First-principles data

Calculations on Th2InH4 (I4/mcm) with vdW-DF-cx (remark: doubtful: it includes the strain energy of another functional's geometry) yield an enthalpy of formation of -0.52 eV atom⁻¹.

Calculations on ordered GaAs₀.₂₅P₀.₇₅ (P4̄3m) (ε_[110] = +2.4%, uniaxial) with GFN1-xTB (tight binding) yield an energy relative to the unstrained structure of 3.721 meV per atom and a σ_uniaxial (tensile > 0) of 2.154 GPa.

With GFN1-xTB (tight binding), we obtain for ordered Ge₀.₂₅Si₀.₇₅ (P2/m) (ε_[100] = -1%, uniaxial) a V/N of 22.4 Å3/atom.

With MACE-MPA-0 (machine-learned potential), we obtain for Zr2CB (P4/mmm) an enthalpy of formation of -0.61 eV atom⁻¹.

With DFT (PBEsol), we obtain for ordered ZnS₀.₂₅Se₀.₅Te₀.₂₅ (Ama2) a hole effective mass m_h* harmonically averaged over directions of 0.218 m_e.

Calculations on Zn₃P₂O₈ (C2/c) (+2.4% [010] uniaxial strain, lateral dimensions fixed) with DFT (PBE) yield a m_e* of 0.44 m_e.

With r2SCANh, we obtain for TiSiO₄ (R3̄m) (under 8 GPa) a computed direct band gap of 4.675 eV.

Calculations on GaAl₂As₃ (I4̄m2) (ε_[001] = +1%, uniaxial) with DFT (PBEsol) yield a lowest q = 0 optical phonon frequency ν_opt (minus sign if imaginary) of 77.87 cm-1.

With DFT (LDA), we obtain for Ga2Al2SiO8 (Cm) (-0.75% biaxial strain in the (001) plane) a hole effective mass m_h* harmonically averaged over directions of 3.506 m_e.

Calculations on CaMn₃PtO₆ (R3̄c) with PBE+U yield a V/N of 12.5 Å3/atom.

Calculations on TiMoNi3Al3 (R3m) with DFT (PBEsol) yield a mass density of 6.361 g/cc, a mean nearest-neighbour distance of 2.462 Å, a lattice parameter a of 4.134 Å, a c lattice constant of 21.21 Å and an avg. NN distance at the Mo site (14 neighbors) of 2.756 Å.

Calculations on ordered W₀.₂₅Mo₀.₇₅Te₂ (Imm2) (ε_[100] = +1%, uniaxial) with rev-vdW-DF2 yield a hole effective mass m_h* harmonically averaged over directions of 1.456 m_e, an energy relative to the unstrained structure of 0.863 meV per atom and a σ_uniaxial (tensile > 0) of 1.131 GPa.

Calculations on TaNbO4 (Pmn21) with SevenNet-0 (machine-learned potential) yield a lowest q = 0 optical phonon frequency ν_opt (minus sign if imaginary) of 54.68 cm-1.

With MACE-MPA-0 (machine-learned potential), we obtain for MnFePtPd (P4mm) (remark: not the ground state) a V/N of 14.7 Å3/atom.

With DFT (PBE), we obtain for Rb₂Pd₃Te₄ (Fddd) (ε_[100] = +1%, uniaxial) a V/N of 33.3 Å3/atom.

With PBE0, we obtain for ordered Sn₀.₂₅Si₀.₂₅Ge₀.₅ (P4̄m2) (+2% (001) biaxial strain) a computed direct band gap of 0.912 eV.

With DFT (PBEsol), we obtain for AuInTe₂ (P6̄m2) (under 2 GPa) a mean density of states in a window of roughly ±0.4 eV centred on E_F of 0.453 states/eV per atom.

With DFT (PBEsol), we obtain for a nanosheet of Bi₂InSb₃Te₉ (remark: doubtful) an electron affinity (EA) of 4.53 eV.

With MACE-MPA-0 (machine-learned potential), we obtain for rhombohedral perovskite LaAlO₃ (under 6 GPa) a V/N of 10.8 Å3/atom. In experiments on LaAlO3 (R-3c) at ambient pressure, the volume is 10.85 Å³/atom (diffraction).

With DFT (r2SCAN), we obtain for LaScTa₂O₈ (P2) (same cell size and shape as LaYTa₂O₈) a computed energy band gap of 4.21 eV.

Calculations on Li2N2S3O3 (C2) (-1% uniaxial strain along [100]) with DFT (LDA) (remark: doubtful: the gap is so narrow that the bands may be inverted) yield a hole effective mass m_h* harmonically averaged over directions of 1.616 m_e.

With DFT (PBEsol), we obtain for Mn₂FeNi₅ (Pmmm) a mean density of states in a window of roughly ±0.2 eV centred on E_F of 1.101 states/eV per atom, a spin polarization near the Fermi level of 22.24 % and a max. atomic spin moment m_s of 2.830 μ_B.

Calculations on ordered Zr₀.₅Ti₀.₅Cu (Pmma) with DFT (PBEsol) yield an electronic DOS g(E_F) of 1.047 states/eV per atom.

Calculations on MgZn4CdO6 (C2) with rSCAN (remark: doubtful: it includes the strain energy of another functional's geometry) yield an enthalpy of formation of -1.78 eV atom⁻¹.

With PET-MAD-S 1.6 (machine-learned potential), we obtain for AgCuSn (I4/mmm) (-1% uniaxial strain along [110]) a V/N of 18.4 Å3/atom.

With PET-OMat-S (machine-learned potential), we obtain for TaVN₂ (P3m1) a lowest q = 0 optical phonon frequency ν_opt (minus sign if imaginary) of 112.4 cm-1.

Calculations on VReS₄ (P6̄m2) (same cell size and shape as WReS₄) with PBE+D3(BJ) yield a total magnetic moment per atom of 0.10 Bohr magnetons per atom.

With DFT (LDA), we obtain for InGaAl2O6 (Cm) (-1% biaxial strain in the (001) plane) a maximum first-shell bond length around oxygen of 2.082 Å and an out-of-plane strain normal to (001) of 0.944 %.

Calculations on Zr₃GeO₈ (I4̄2m) (+2% [110] uniaxial strain, lateral dimensions fixed) with rigid-ion Morse (force field) yield an energy relative to the unstrained structure of 5.051 meV per atom and a σ_uniaxial (tensile > 0) of 7.104 GPa.

With DFT (PBEsol), we obtain for NiCu₂Al₅ (Pmm2) an enthalpy of formation of -0.17 eV atom⁻¹.

Calculations on ordered Mg₀.₅Zn₀.₅O (P3m1) (+1% (0001) biaxial strain) with DFT (PBEsol) yield a lattice parameter a of 3.300 Å, a c lattice constant of 5.068 Å, a mass density of 4.228 g/cc, a mean nearest-neighbour distance of 1.981 Å, a d_min(Zn–first shell) of 1.986 Å and a maximum first-shell bond length around zinc of 1.989 Å.

Calculations on cubic antiperovskite Li₃OCl with PBE0 yield a computed energy band gap of 7.24 eV.